Simulation summary

When AgCu7 [Fm-3m] is calculated with optB86b-vdW, the calculated electronic band gap is 0.00 eV. When Pb2CdSSe2 [I4mm] (+1.6% (001) biaxial strain, out-of-plane dimension fixed) is calculated with LDA, the calculated electronic band gap is 0.00 eV. We ran rev-vdW-DF2 on SnCl2 [Pnma] (lattice parameters set to SnBr2 values) and found that its calculated electronic band gap is 2.78 eV. Experiment gives unstrained SnCl2 (Pnma) a band gap of 3.9 eV. We ran r2SCAN-L on KRbLiHgF6 [P4/nmm] and found that its calculated electronic band gap is 0.00 eV. When GeAs2 [Pbam] is calculated with HSE06+D3(BJ), the calculated electronic band gap is 1.03 eV. Experimentally, GeAs2 (Pbam) has a band gap of 1.06 eV. We ran HSE06+D3 on ZrSn2S4Se2 [Cm] (uniaxial strain ∥ [010]: +2.4%) and found that its calculated electronic band gap is 1.40 eV. We ran GGA-PBEsol on a sheet of Hf4ZrSe10 and found that its calculated electronic band gap is 0.39 eV. When CaPdSn2 [Cmcm] is calculated with HSE06, the calculated electronic band gap is 0.00 eV.